DFT results

According to HSE06 hybrid DFT, rhombohedral Cs3Np3ZrSe8 in R-3m, #166 has a computed E_g (direct) of 1.26 eV.

At the r2SCAN meta-GGA level, orthorhombic CuCrHfSe4 in Imma, #74 shows a computed E_g (direct) of 0.26 eV and a computed energy gap including spin-orbit interaction of 0.17 eV.

According to HSE06 hybrid DFT, monoclinic La2MgTcO6 in C2/m, #12 has a computed E_g (direct) of 3.36 eV.

According to HSE06 hybrid DFT, CuPtSbS2 in Cmc21 has a computed E_g (direct) of 1.02 eV, a computed energy gap including spin-orbit interaction of 0.40 eV and a computed E_g^dir (with SOC) of 1.05 eV.

According to HSE06 hybrid DFT, Ba3MnPu2O9 in P-3m1 has a computed E_g (direct) of 1.80 eV.

At the HSE06 hybrid DFT level, rhombohedral SrNi3(CO3)4 in R32, #155 shows a computed E_g (direct) of 5.20 eV.

According to GW (G0W0@r2SCAN), triclinic NbV2O6 in P1, #1 has a computed E_g (direct) of 1.31 eV, a computed energy gap including spin-orbit interaction of 1.29 eV, a quasiparticle renormalization factor Z at the VBM of 0.64 and a quasiparticle renormalization factor Z at the CBM of 0.65.

At the HSE06 hybrid DFT level, CsTaVS5 in P-1 shows a computed E_g (direct) of 1.46 eV and a computed energy gap including spin-orbit interaction of 1.43 eV.

In experiments on KCu3S2 (C2/m), the band gap is 1.46 eV (powder, UV-vis absorption). According to HSE06 hybrid DFT, monoclinic KCu3S2 in C2/m, #12 has a computed E_g (direct) of 1.62 eV and a computed energy gap including spin-orbit interaction of 1.53 eV.

At the HSE06 hybrid DFT level, orthorhombic Rb2NaInO3 in Cmme, #67 shows a computed E_g (direct) of 3.25 eV and a computed energy gap including spin-orbit interaction of 3.25 eV.

At the HSE06 hybrid DFT level, rhombohedral La2GeTe in R3m, #160 shows a computed E_g (direct) of 0.26 eV, a computed energy gap including spin-orbit interaction of 0.22 eV and a computed E_g^dir (with SOC) of 0.25 eV.

According to r2SCAN meta-GGA, cubic Na3TeF in Pm-3m, #221 has a computed E_g (direct) of 3.28 eV and a computed energy gap including spin-orbit interaction of 2.99 eV.

According to HSE06 hybrid DFT, monoclinic AgRh(SO4)2 in C2/m, #12 has a computed E_g (direct) of 3.14 eV and a computed energy gap including spin-orbit interaction of 3.06 eV.

At the HSE06 hybrid DFT level, triclinic C18H19NO in P-1, #2 shows a computed E_g (direct) of 4.11 eV and a computed energy gap including spin-orbit interaction of 4.09 eV.

At the r2SCAN+rVV10 level, C16H14NPS2 in Pc shows a computed E_g (direct) of 3.10 eV.

According to r2SCAN meta-GGA, orthorhombic Ba3WN4 in Pbca, #61 has a computed E_g (direct) of 2.26 eV and a computed energy gap including spin-orbit interaction of 2.25 eV.